Computed values

Compound, Symmetry, Method, Formation energy [eV/atom], expt.
NaLiO (sodium lithium oxide), "I4/mmm, tetragonal", r2SCANh, -1.53, -
Mg₂TaVO₆ (magnesium tantalum vanadium oxide), "R3, rhombohedral", GGA-PBE, -2.64, -
Mg2Ag, I4/mcm, r²SCAN, -0.13, -
LiRuO2F2, P-421m, r²SCAN, -1.96, -
Ca₂(CN₂)Te, "P2/m, monoclinic", r2SCAN+rVV10, -1.29, -
Y2Rh3Ga, R-3m, r²SCAN, -0.90, -
Ta8W3Re5S2, P4mm, r2SCAN+rVV10, -0.46, -
intermetallic Ni₂CuZn, "P4/mmm, tetragonal", r²SCAN, -0.10, -
intermetallic SrPtSn₃, "I4mm, tetragonal", GGA-PBE, -0.60, -
Ge₂Sb₂Te₄Se, "P3m1, trigonal", r2SCAN+D4, -0.10, -
Cs₃Lu₂Mg₂Cl₁₃ (cesium lutetium magnesium chloride), "C2, monoclinic", r2SCAN+rVV10, -2.44, -
RbCoF₄ (rubidium cobalt fluoride), "P4/mbm, tetragonal", r2SCAN+U, -2.52, -
LuSbO₄, "C2/c, monoclinic", r2SCAN+rVV10, -2.63, -
L12 La₃In, "Pm3̄m, cubic", r²SCAN, -0.39, -
spinel zinc gallate, -, HSE, -1.89, -
YThW2N6, Imm2, r²SCAN, -1.24, -
K₂PdSb₂ (potassium palladium antimonide), "Cmcm, orthorhombic", r2SCAN+rVV10, -0.57, -
LiMn2F6, P21/c, GGA-PBE, -2.53, -
ErScIr₄Si₄ (erbium scandium iridium silicide), "P4mm, tetragonal", GGA-PBE, -0.99, -
LaMnO₃ (lanthanum manganite), "Imma, orthorhombic", r²SCAN, -3.01, "LaMnO3 (Pnma): formation enthalpy = -1425 kJ/mol (298.15 K, experimental standard enthalpy)"
Li₈MgGe (lithium magnesium germanide), "P4/nmm, tetragonal", GGA-PBE, -0.13, -
Na4MoO5, P-1, GGA-PBE, -1.87, -
Co4Cr16O39, Pmm2, r2SCAN+U, -1.84, -
BaLa₂CoS₅ (barium lanthanum cobalt sulfide), "I4/mcm, tetragonal", r²SCAN, -2.08, -
intermetallic MnFeNi₄Ga₂, "R3̄m, rhombohedral", r²SCAN, -0.31, -
CeB₃C₃, "Pm3̄n, cubic", GGA-PBE, -0.06, -
Sc₂Ir₃Ge (scandium iridium germanide), "P6₃/mmc, hexagonal", r²SCAN, -0.91, -
B2 ScCd, -, GGA-PBE, -0.30, -
Sr₂CoO₂Cl₂, "I4/mmm, tetragonal", r2SCAN+U+rVV10, -2.52, -
MoCr₂C₂N, "R3̄m, rhombohedral", GGA-PBE, -0.11, -
FeRhF8, C2/m, r2SCAN+U, -1.90, -
K₃NbO₂(O₂)₂, "Imm2, orthorhombic", r2SCAN+rVV10, -1.80, -